Compound & Space group & System & Method & Remark & Theoretical bandgap [eV] & observed \\
\hline
Cd3W(H2PO3)8·4H2O & P1 & - & HSE06 & - & 1.2 & - \\
Sc2Ir5B3 & P4/mbm & no spin & r2SCAN & - & 0.0 & - \\
ε-VO(PO4) & Cc & - & HSE06 & - & 3.3 & - \\
double perovskite Gd2MgIrO6 & - & - & HSE06 & - & 1.4 & - \\
CaSnO3 & R-3 & - & HSE06 & - & 4.8 & band gap = 4.4 eV (powder, optical absorption) \\
KPO3 & Pnma & - & HSE06 & - & 6.8 & - \\
La5InSe4 & I4/m & - & r2SCAN+rVV10 & - & 0.0 & - \\
PbHoCuSe3 & Pnma & - & HSE06 & 4f levels left out & 2.0 & - \\